## VPtS4 [P2/m]
rev-vdW-DF2 results
ΔHf: -0.6 eV/atom

## CuLiS2 [Pnnm], (010) plane strained biaxially by -4.5%
HSE06 hybrid DFT results
theoretical band gap Eg: 0.9 eV

## InGaAsBi [Pmm2]
DFT (PBEsol) results
volume per atom: 30 A^3/atom

## ReSSe [P-3m1], (0001) plane strained biaxially by +1%
r²SCAN+D3(BJ) results
theoretical band gap Eg: 0.0 eV
lab value: unstrained ReSSe (alloy, P-1): optical gap = 1.39 eV (exciton peak in optical absorption)

## Cd3HgZn2Se6 [P3m1], -0.75% biaxial strain in the (0001) plane
HSE06@PBE results
theoretical direct band gap: 0.916 eV

## Co3Fe [Pmm2], (001) plane strained biaxially by +1%
DFT (PBEsol) results
electronic density of states near the Fermi level (within about 0.2 eV): 1.153 states/eV per atom
average electron speed at the Fermi level: 2.172 10⁵ m/s
spin polarisation near the Fermi level: -52.77 %
largest atomic spin magnetic moment: 2.377 μB
E_strained − E_unstrained: 1.773 meV atom⁻¹
half-trace of the in-plane stress tensor (compression negative): 3.091 GPa

## PtZrSe2Te2 [P2/m]
PBE+D3(BJ) results
volume per atom: 24 A^3/atom

## monoclinic HfO2, (001) plane strained biaxially by -2%
DFT (PBE) results
longest Hf–neighbour distance in the first coordination sphere: 2.285 Å
out-of-plane strain normal to (001): 1.925 %

## LuYSi2O7 [C2], (001) in-plane biaxial strain of +1.6%, no out-of-plane cell relaxation
HSE06@PBE results
theoretical direct band gap: 6.328 eV

## AlB3N4 [P3m1], (11-20) plane strained biaxially by +2%
DFT (PBE) results
hole effective mass (harmonic mean over directions): 0.935 m_0
E_strained − E_unstrained: 12.28 meV atom⁻¹
half-trace of the in-plane stress tensor (compression negative): 14.23 GPa

## ordered Mg0.25Zn0.75O [I-42m], (001) plane strained biaxially by +1.5%
rigid-ion Morse (force field) results
E_strained − E_unstrained: 1.104 meV atom⁻¹
half-trace of the in-plane stress tensor (compression negative): 0.958 GPa

## Al2YLuO6 [Imm2]
r²SCAN+D3(BJ) results
min. optical phonon freq. at Γ (imag. as negative): 83.02 cm-1
⟨ε∞⟩: 3.918
isotropically averaged refractive index n(λ → ∞): 1.979

## InB2N3 [Cm]
vdW-DF-cx results
volume per atom: 11 A^3/atom

## InBSb2 [P-4m2]
PBE+D4 results
volume per atom: 26 A^3/atom

## Fe3Pd3CoMn [P-4m2]
SevenNet-l3i5 (machine-learned potential) results
remark: without LO-TO splitting
highest-frequency Γ mode without LO–TO splitting: 264 cm-1

## ordered Mg0.5Cd0.5Te [P-4m2]
DFT (PBEsol) results
min. optical phonon freq. at Γ (imag. as negative): 41.26 cm-1
⟨ε∞⟩: 6.964